DFT results

GFN1-xTB (tight binding) gives In₃Al₃P₅As (space group Pmm2, no. 25) a mean atomic volume of 23.7 Å3/atom.
DFT-r2SCAN gives Hg₂PbSnS₄ (space group Cmmm, no. 65) a mean atomic volume of 23.0 Å3/atom.
SevenNet-0 (machine-learned potential) predicts that CoGe2 (space group Cmce) has a mean atomic volume of 14.7 Å3/atom.
PET-OMAD-S+D3(BJ) (machine-learned potential) gives InP a mean atomic volume of 24.7 Å3/atom. Experiment gives it a volume of 25.27 Å³/atom (diffraction).
DFT-PBE gives Cu₂Se (space group Cmcm, no. 63) a mean atomic volume of 18.5 Å3/atom. Experiment gives Cu2Se (F-43m) a volume of 16.60 Å³/atom (diffraction).
SevenNet-l3i5 (machine-learned potential) gives Pt2Ni2Ga3Al3 (space group Pm) (-1.5% biaxial strain in the (001) plane) a mean atomic volume of 15.1 Å3/atom.
Tersoff (force field) gives beta-cristobalite SiO₂ (space group Fd3̄m, no. 227) (at 3 GPa) a mean atomic volume of 17.8 Å3/atom. Experiment gives SiO2 (Fd-3m) at ambient pressure a volume of 15.04 Å³/atom (diffraction).
DFT-r2SCAN gives ordered Ge₀.₉Si₀.₁ (space group I4̄m2, no. 119) a mean atomic volume of 22.5 Å3/atom.
PET-MAD-S 1.6+D3(BJ) (machine-learned potential) predicts that SbSCl (space group Pnma, no. 62) has a mean atomic volume of 25.3 Å3/atom.
DFT-r2SCAN predicts that Na₄SeSO₈ (space group F222, no. 22) (-2.4% uniaxial strain along [100]) has a mean atomic volume of 13.0 Å3/atom.
MACE-MPA-0 (machine-learned potential) gives Heusler LiAg₂In a mean atomic volume of 18.3 Å3/atom. Experimentally, LiAg2In (Fm-3m) has a volume of 17.72 Å³/atom (diffraction).
DFT-PBEsol gives HfSnO4 (space group P4/mmm) a mean atomic volume of 10.8 Å3/atom.